As measured, NiWO4 (P2/c) has a volume of 10.65 Å³/atom (diffraction). DFT (r2SCAN) gives NiWO4 (space group P2/c, monoclinic) a volume of 10.6 Å³ per atom.

DFT (r2SCAN) gives HfTaSi (space group Fmmm, orthorhombic) a volume of 17.1 Å³ per atom.